Cs2Co3(N3)8 (P21/c): theory against experiment

### Volume
| source | value | notes |
|---|---|---|
| r2SCAN meta-GGA | 15.76 Å³/atom | calculated |
| measured | 16.21 Å³/atom | diffraction |